Simulation summary

Calculations on CsCl-type ruthenium monoaluminide with PET-OMAD-S (machine-learned potential) yield a ν (Hill average) of 0.292, a longitudinal wave velocity of the polycrystalline aggregate of 6.453 km s⁻¹, an aggregate shear-wave velocity V<sub>S</sub> of 3.499 km s⁻¹ and a θ<sub>D</sub> from the mean sound velocity of 492.4 K. When it is measured, the Poisson's ratio is 0.28 (polycrystal, experimental column of Table 8).

Calculations on Ca2PdAgP2 (P-6m2) with GGA-PBEsol yield a ν (Hill average) of 0.303, a longitudinal wave velocity of the polycrystalline aggregate of 5.043 km s⁻¹, an aggregate shear-wave velocity V<sub>S</sub> of 2.682 km s⁻¹ and a θ<sub>D</sub> from the mean sound velocity of 329.6 K.